* Na2TlAs (P21/m): PET-OMat-S (machine-learned potential) (remark: without LO-TO splitting) highest Γ-point phonon frequency 180 cm^-1
* Ta-Co compound TaCo2 (Fd-3m, #227): optB86b-vdW near-Fermi-level density of states (DOS, window half-width ≈ 0.4 eV) 1.408 states/eV per atom, spin polarization around the Fermi energy -7.89 %, maximum site-projected spin moment 0.241 μB
* Mo4Al3 (I4/mmm): PBEsol near-Fermi-level density of states (DOS, window half-width ≈ 0.4 eV) 0.542 states/eV per atom
* ordered ScTe0.5S0.5 (P6_3/mmc, #194), (11-20) slab, 5.7 Å slab: PBEsol near-Fermi-level density of states (DOS, window half-width ≈ 0.4 eV) 0.568 states/eV per atom
* V-W-Al compound VWAl (P3m1, #156), (11-20) slab, 4.3 Å slab: r²SCAN near-Fermi-level density of states (DOS, window half-width ≈ 0.2 eV) 0.812 states/eV per atom
* potassium strontium tin chloride (K2SrSnCl6) (R3, #146), point defect Sr_K[0] (site 1 of 2), 30 atoms per supercell: DD-r2SCANH computed E_gap (HOMO-LUMO) 3.599 eV, total magnetization of the cell 1 μB, maximum site-projected spin moment 0.390 μB
* CaGeO3 (C2/c, #15): LDA (remark: doubtful: it includes the strain energy of another functional's geometry) ΔEf -2.65 eV atom⁻¹ [expt.: CaGeO3 (P-1): formation enthalpy -1280 kJ/mol, or -2.66 eV/atom (298 K, thermochemical tables)]
* WCr (Imma), (001) surface, 8.5 Å film: HISS+SOC computed E_gap 0.00 eV
* Zr-Ir-Ga compound ZrIrGa2 (Cmcm, #63), (1 1 0) slab, 7.7 Å slab: N12 near-Fermi-level density of states (DOS, window half-width ≈ 0.2 eV) 0.519 states/eV per atom
* Rb2CdCl2Br2 (I4/mmm, #139): MS1 volume per atom 34.6 Å3/atom
* In6TeS2Se3 (P3m1, #156), point defect P_S (site 1 of 2), dopant: P, 25%: rVV10 (remark: doubtful) total magnetization of the cell 0.163 μB, maximum site-projected spin moment 0.052 μB
* SnGeSi4 (I-4m2), (100) surface, 8.0 Å film, hydrogen-capped: optB86b-vdW (remark: doubtful: it includes the strain energy of another functional's geometry) surface formation energy with respect to the bulk and H2 molecules 0.344 J/m2
* Mn-Fe-Pt-Ni compound Mn2Fe3Pt2Ni3 (P4mm, #99): MACE-MPA-0 (machine-learned potential) (remark: not the ground state) ΔEf -0.13 eV atom⁻¹
* Ag-Au-Sn compound Ag3AuSn4 (Cmce, #64): SevenNet-l3i5 (machine-learned potential) vt (polycrystal) 1.060 km s⁻¹, Debye temperature (elastic) 124.6 K
* strontium iron gold oxide (Sr2FeAuO6) (R-3, #148), (11-20) slab, 5.6 Å slab: r²SCAN (remark: not the ground state) computed E_gap 0.28 eV
* rubidium sodium manganese hydride (Rb2NaMnH6) (P-3m1, #164), (11-20) slab, 11.9 Å slab: revTPSS (remark: doubtful: it includes the strain energy of another functional's geometry) surface energy σ 0.24 J/m2
* RbY2TlS4 (P-6m2), (11-20) surface, 4.0 Å film: HSE06 conduction band minimum below the vacuum level 2.16 eV
* hafnium zirconium tantalum selenide (HfZrTa2Se8) (C2/m, #12), 2D sheet, 2 ML: rVV10 workfunction 5.06 eV
* barium bismuth iodide (Ba4BiI5) (Immm, #71), (1 0 0) slab, 5.2 Å slab: r2SCAN+SOC (remark: doubtful: it includes the strain energy of another functional's geometry) surface energy σ 0.29 J/m2
* Ta2WO6 (P42/mnm), (001) surface, 12.7 Å film: r²SCAN surface energy σ 2.08 J/m2
* SnGe2C4Si (I-4, #82): HSE06 computed E_gap 2.37 eV
* Li4Ba2SrCaP4 (C2/m): r²SCAN compression modulus 45 GPa
* magnesium cadmium zinc sulfide (Mg3CdZn2S6) (R3m, #160), point defect Va_Zn[0] (site 2 of 2), supercell size: 48 atoms, reference: pure elements: LDA (remark: doubtful: it includes the strain energy of another functional's geometry) E_form 4.36 eV
* La-Au-Ag compound La2Au4Ag3, film, in (001) orientation,, thickness t ≈ 7 Å (ordered-cell indices), Cu substitution at the outermost Au sites: HSE06 near-Fermi-level density of states (DOS, window half-width ≈ 0.2 eV) 0.545 states/eV per atom
* MgVO3 (Cmcm): DD-r2SCANH (remark: doubtful) computed max. energy gap near EF 5.560 eV
* half-Heusler NbCoGe: revTPSS computed E_gap 1.13 eV
* CdPSe2S (C2/m), sheet, 1 layer: HSE06+D3 ⟨dNN⟩ 2.233 Å, thickness d from the bottommost to the topmost atom 3.580 Å, lattice parameter a 6.369 Å, b lattice parameter 11.26 Å
* Cs2MnF2Cl4 (I4/mmm, #139): HISS maximum site-projected spin moment 2.909 μB
* CuSiP2 (I-42d, #122): PET-OMAD-S (machine-learned potential) GH 16.55 GPa, Hill Young's modulus EH 47.07 GPa, second-order elastic constant C11 112.8 GPa, second-order elastic constant C12 105.7 GPa, second-order elastic constant C13 87.12 GPa, second-order elastic constant C33 120.2 GPa
* YMnGeO5 (P-1), In substituting for Ge, 1 in 4: r²SCAN total magnetization of the cell 1 μB, maximum site-projected spin moment 3.372 μB
* In5GaN4As2 (P1, #1), point defect P_As (next to 1 Ga and 3 In), 1 in every 4 substituted: r2SCAN+rVV10 substitutional energy -0.31 eV
* BaAu2GaSi (P4/nmm): HSE06 near-Fermi-level density of states (DOS, window half-width ≈ 0.4 eV) 0.412 states/eV per atom